Benchmark for AsF5 (P63/mmc)

Volume
- calculated, r²SCAN+D4: 14.15 Å³/atom
- calculated, DFT-r2SCAN: 14.74 Å³/atom
- calculated, optB86b-vdW: 14.86 Å³/atom
- calculated, r²SCAN+rVV10: 13.72 Å³/atom
- calculated, rev-vdW-DF2: 15.11 Å³/atom
- calculated, optB88-vdW: 13.02 Å³/atom
- calculated, PET-MAD-S 1.6+D3(BJ) (machine-learned potential): 13.87 Å³/atom
- measured: 15.42 Å³/atom (diffraction)